Simulation summary

[r2SCAN] Zr3Mn4Si4 (Immm): V/N = 15.6 Å³/atom
[r²SCAN+rVV10] LiNbO3-type zinc tin trioxide: theoretical density = 6.90 g cm⁻³, signed distance to the hull of all other phases (positive above) = 22 meV atom⁻¹, cohesive energy = 4.52 eV atom⁻¹
[r²SCAN+U] MnFe7(PO4)8 (Pm): compression modulus = 60 GPa
[r²SCAN+rVV10] silicon(IV) selenide (P21/c): E_form = -0.50 eV atom⁻¹ [measured: SiSe2 (phase not stated): formation enthalpy -177.6 kJ/mol (single crystal, 298.15 K, fluorine combustion calorimetry)]
[r2SCAN] MnZr3(P2O7)4 (P1): V/N = 13.8 Å³/atom
[r2SCAN] Rh2AlSi2 (P-3m1): E_form = -0.72 eV atom⁻¹
[r²SCAN+rVV10] niobium(IV) fluoride (I4/mmm), (001) surface plane: VBM depth below vacuum = 6.16 eV
[r2SCAN] NbV2 (Fd-3m), (211) surface plane: surface energy σ = 2.81 J/m²
[r2SCAN] Ce2ZrO6 (P-3m1): V/N = 12.6 Å³/atom
[evGW0 from r²SCAN] Ba4Sn3O10 (Cmce): evGW0 direct band gap = 5.52 eV
[r²SCAN+rVV10] Zr3O2 (P63/mmc), NM calculation: theoretical density = 7.07 g cm⁻³, cohesive energy = 6.97 eV atom⁻¹, DOS(E_F) = 0.233 per eV per atom
[r2SCAN] perovskite SrIrO3, (120) surface plane: work function φ = 4.63 eV [measured: SrIrO3 (orthorhombic perovskite, Pnma): work function 5.3 eV (film, XPS secondary electron cut-off)]
[r2SCAN] LaRhH (Cmcm): theoretical density = 8.10 g cm⁻³, signed distance to the hull of all other phases (positive above) = 27 meV atom⁻¹, cohesive energy = 4.61 eV atom⁻¹, DOS(E_F) = 0.33 per eV per atom
[r2SCAN] Y2OS2 (P21/c), (10-2) surface: surface energy σ = 0.79 J/m²
[r2SCAN] Ba2GaGeP (P21/m): G = 13 GPa, E = 33 GPa
[r2SCAN] Mn2Al2Ge (C2/m), (310) surface plane: work function φ = 4.53 eV
[r2SCAN] RbTl3O5 (Pnma), (001) surface (remark: with the NH3 split): NH3 adsorption energy at a metal or metalloid cation site = -0.89 eV, adsorption energy difference (H2O minus NH3) at a metal or metalloid cation site = 0.12 eV
[G₀W₀@r²SCAN, before the exciton] CaLu2O4 (Pnma): one-shot GW bandgap before subtracting the exciton binding energy = 6.16 eV
[r²SCAN+rVV10] spinel CdSc2Se4, (310) surface plane: surface energy σ = 0.75 J/m²
[r²SCAN+rVV10, against HSE06's band edges] ZnHfN2 (P3m1), nitrogen vacancy (V_N): donor ionization energy = 0.77 eV, acceptor energy level E_A measured from the top of the valence band = 2.65 eV, deepest defect level measured from the nearest band edge = 0.77 eV
[r²SCAN, from the Fermi surface] GdIrGe (Pnma): directionally averaged Drude plasma energy = 2.29 eV
[r2SCAN] Ca2Ir2O7 (Fd-3m): E_form = -1.80 eV atom⁻¹
[derived from a search for surface states (r²SCAN+rVV10)] AgCdInS3 (Cc): surface-to-bulk band gap ratio (semilocal DFT) = 99 %
[the study of doping limits (r²SCAN, against HSE06's band edges)] HgGa4As4S (R3m): p-type dopability limit above the valence band edge = 0.64 eV, E_CBM − E_pin for n-type doping = -0.07 eV, larger of the n-type and p-type doping limits = 0.64 eV